HSE06 run on bixbyite Al₂O₃ (Ia3̄) finished: calculated least direct gap = 7.35 eV; vs observed: Al2O3 (α, R-3c): band gap 8.8 eV (direct)
HSE06 run on zinc-blende GeSi (F-43m) finished: calculated least direct gap = 2.50 eV, density = 3.91 g/cm³, energy above competing phases = 18 meV/atom
r2SCAN+rVV10 run on Mg2HgSe3 (Cc) finished: calculated least direct gap = 1.73 eV
HSE06 run on CuInP₄ (copper indium phosphide) (F222) finished: calculated least direct gap = 1.68 eV
HSE06 run on maricite-type AgMgO₄V finished: calculated least direct gap = 4.00 eV, density = 4.85 g/cm³, energy above competing phases = 13 meV/atom
HSE06 run on LiLuPt3Be13 (P3m1) finished: calculated least direct gap = 0.93 eV
HSE06 run on ScAlO₃ (scandium aluminum oxide) (P6₃cm) finished: calculated least direct gap = 6.35 eV
HSE06 run on AgMg₂AlS₄ (silver magnesium aluminum sulfide) (I4̄2m) finished: calculated least direct gap = 3.76 eV
HSE06 run on VMoO₅ (vanadium molybdenum oxide) (P4/n) finished: calculated least direct gap = 3.06 eV; vs observed: band gap 1.6 eV (photoacoustic spectroscopy)
HSE06 run on AgCu₂VSe₄ (silver copper vanadium selenide) (P4̄2m) finished: calculated least direct gap = 1.93 eV
HSE06 run on Mg₄Zn₅V₆O₂₄ (magnesium zinc vanadium oxide) (I4̄) finished: calculated least direct gap = 4.72 eV, density = 4.14 g/cm³, energy above competing phases = 32 meV/atom
HSE06 run on BaLaN₃Nb₂O₃ (P1) finished: calculated least direct gap = 2.83 eV, calculated band gap with spin-orbit coupling = 2.78 eV, density = 6.69 g/cm³, energy above competing phases = 23 meV/atom
r2SCANh run on CuTcO₄ (copper technetium oxide) (P3₁21) finished: calculated least direct gap = 1.96 eV, calculated band gap with spin-orbit coupling = 1.87 eV, density = 3.78 g/cm³, energy above competing phases = 51 meV/atom
HSE06 run on SnGe4Te5 (R3m) finished: calculated least direct gap = 0.80 eV
r2SCAN+rVV10 run on LiMg2AlO4 (Cmmm) finished: calculated least direct gap = 6.44 eV
r2SCANh run on CaHgTi₂O₆ (calcium mercury titanium oxide) (Ama2) finished: calculated least direct gap = 3.36 eV, density = 6.41 g/cm³
HSEsol run on CsZn₂AlTe₄ (cesium zinc aluminum telluride) (Ama2) finished: calculated least direct gap = 2.29 eV, density = 4.76 g/cm³
HSE06 run on MgCdS₂ (magnesium cadmium sulfide) (P3m1) finished: calculated least direct gap = 2.60 eV
HSE06 run on CdZnInOF5 (Cmmm) finished: calculated least direct gap = 3.76 eV
HSE06 run on In₄Mg₂S₅Se₃ (R3m) finished: calculated least direct gap = 2.27 eV
HSE06 run on orthorhombic O₅TiY₂ (Pnma) finished: calculated least direct gap = 5.33 eV, calculated band gap with spin-orbit coupling = 5.19 eV
HSE06 run on Co4Sn6Te3S3 (R-3) finished: calculated least direct gap = 0.88 eV
HSE06+D3 run on zinc-blende CuH finished: calculated least direct gap = 3.31 eV, density = 7.05 g/cm³, energy above competing phases = 90 meV/atom; vs observed: CuH (P63mc): density 6.38 g/cm³ (298 K)
HSE06 run on Al₂GeIn₂Te₄ (C2) finished: calculated least direct gap = 1.94 eV
HSE06 run on Ga₂GeN₄Zn (I4̄2m) finished: calculated least direct gap = 2.99 eV; vs observed: Ga2GeN4Zn (alloy, P63mc): band gap 3.02 eV
HSE06 run on Ca2SnGeTe4 (Pm) finished: calculated least direct gap = 1.05 eV
r2SCANh run on Ti2PoO6 (Pnma) finished: calculated least direct gap = 3.74 eV, calculated band gap with spin-orbit coupling = 3.31 eV, density = 6.43 g/cm³, energy above competing phases = 2 meV/atom
r2SCAN+rVV10 run on B₄GeSe₄ (I4̄) finished: calculated least direct gap = 2.57 eV
r2SCAN+U run on VWO₄ (vanadium tungsten oxide) (P2/c) finished: calculated least direct gap = 0.87 eV
r2SCAN run on CuZn2GaS4 (I-4) finished: calculated least direct gap = 1.61 eV
HSE06 run on Ba₂HfZrO₆ (barium hafnium zirconium oxide) (Fm3̄m) finished: calculated least direct gap = 4.91 eV, calculated band gap with spin-orbit coupling = 4.86 eV
HSE06 run on AsKS₂ (C2/c) finished: calculated least direct gap = 3.01 eV